Task: estimate the hybrid DFT (HSE06) result for K2BaBeI4Br2 (space group Cmc21).
Answer: calculated band gap 5.13 eV

Task: estimate the DFT (r2SCAN) result for the strontium titanium oxide Sr3Ti3O8 (space group Pmma, #51).
Answer: density 4.91 g/cm³, energy above competing phases 34 meV/atom, cohesive energy 6.29 eV/atom and states at Fermi level 0.19 per eV per atom

Task: estimate the hybrid DFT (HSE06) result for Sr2Si5N8 (space group Pmn21, #31).
Answer: calculated band gap 4.46 eV
As measured, it has a band gap of 4.68 eV (orthorhombic, powder, diffuse reflection spectroscopy).

Q: What does DFT (r2SCAN) give for Rh2MnAl (space group Fm-3m)?
A: The shear modulus is 94 GPa and the Young's modulus is 243 GPa.

Q: What does Meep, on r2SCAN with the gap of HSE06 give for the lithium scandium gallium nitride Li6ScGaN4 (space group I213, #199)?
A: The wire-grid extinction ratio at 193 nm is 33.7 dB and the wire-grid transmittance at 193 nm is 24 %.

Task: estimate the hybrid DFT (HSE06) result for the cadmium selenide CdSe (space group Pa-3, #205).
Answer: magnetic moment 0.00 μB per atom

Task: estimate the DFT (r2SCAN) result for Cs2NaCu5Se6 (space group P-4m2).
Answer: shear modulus 16 GPa and Young's modulus 42 GPa

Task: estimate the r2SCAN0 result for Sc4SrSi5O17 (space group P21/m, #11).
Answer: magnetic moment 0.00 μB per atom